Simulation summary

DFT-HSE06 gives LaTaO₄ (space group #4) an average volume per atom of 13.7 Å³/atom. When LaTaO4 (Cmc21) is measured, the volume is 13.63 Å³/atom (diffraction).
DFT-r2SCAN gives Zr₃CoSi₃ (space group #63) a net spin moment of 0.00 μB per atom.
DFT-r2SCAN predicts that Ni2Ir3Zn3 (space group P4/mmm) has a formation energy from the elements of -0.16 eV atom⁻¹.
r²SCAN+rVV10 gives a (213) slab of AgCu₂PSe₄ (space group #82) (remark: may be polar) a surface energy per unit area of 0.48 J/m^2.